First-principles data

IrRhSnTi in I-4m2 by HISS => minimum optical phonon frequency ω_min at the Γ point (imaginary modes negative) 123.5 cm⁻¹
CoNi3 in R-3m by MS-PBEl (remark: doubtful: it includes the strain energy of another functional's geometry) => enthalpy of formation -0.01 eV per atom
InLuN4Sc2 in P4/mmm by r2SCAN meta-GGA => enthalpy of formation -1.57 eV per atom
PbCl2 in P21/m, +1.5% biaxial strain in the (100) plane by HSE06 hybrid DFT => average volume per atom 30.8 A^3/atom; vs experimental value: unstrained PbCl2 (Pnma): volume = 25.91 Å³/atom (diffraction)
BaCF in C2/m, +2.4% equibiaxial strain in (001) by r2SCAN meta-GGA (remark: without LO-TO splitting) => highest Γ-point phonon frequency 1903 cm⁻¹
ZnPb4Se2Te3 in I-4m2, on the lattice of ZnHg4Se2Te3 by r2SCAN meta-GGA => nearest-neighbor distance averaged over all atoms 2.667 angstrom, mean bond length between the Pb site and its 4 nearest neighbours 2.810 angstrom
GaIn5P6 in P-4m2 by r2SCAN meta-GGA => minimum optical phonon frequency ω_min at the Γ point (imaginary modes negative) 50.11 cm⁻¹, basal-plane (⊥ c) lattice thermal conductivity at T = 300 K 40.49 W/(m·K)
NbPt2 in Immm, under uniaxial strain of +3% in the [010] direction, other dimensions fixed by optB86b-vdW => average DOS within approximately ±0.2 eV of the Fermi level 0.573 states/eV per atom, ⟨vF⟩ 6.045 10⁵ m/s, ΔE vs. the undeformed cell 15.81 meV/atom, stress along the uniaxial loading direction (positive for tension) 10.46 GPa
antiperovskite Mn4N in Pm-3m, +1.5% uniaxial strain along [001], other dimensions held by r²SCAN+SOC => total magnetic moment per atom 2.84 μB per atom; vs experimental value: unstrained Mn4N (Pm-3m): saturation moment per atom = 0.2 μB
F6HfHg in R-3 by HSE06 hybrid DFT => minimum optical phonon frequency ω_min at the Γ point (imaginary modes negative) 15.39 cm⁻¹
C3GeSi4 in I-42m, pressure: 7.5 GPa by r²SCAN0 => calculated band gap 1.53 eV
BiN2F5 in Immm by rVV10 => average volume per atom 17.7 A^3/atom
Ca3Fe2O9Pb in P-3m1 by r2SCAN meta-GGA => average DOS within approximately ±0.4 eV of the Fermi level 0.084 states/eV per atom, spin polarization ratio near the Fermi energy 42.16 %, maximum site-projected spin moment 2.550 μ_B
HfZr2TiO8 in I-42m, +2% biaxial strain in the (001) plane by HSE06 hybrid DFT => lattice parameter a 5.121 angstrom, unit cell dimension c 10.29 angstrom, density ρ 6.603 g/cm^3, nearest-neighbor distance averaged over all atoms 1.990 angstrom, min. Hf–1NN distance 2.193 angstrom, distance from Hf to its farthest first-shell neighbor 2.227 angstrom
ordered chalcopyrite P2SnZn, uniaxially strained by -1.5% along [110] by PET-OMat-S (machine-learned potential) => average volume per atom 23.0 A^3/atom
IrTa2Ti in Fm-3m by r²SCAN+SOC => average volume per atom 16.2 A^3/atom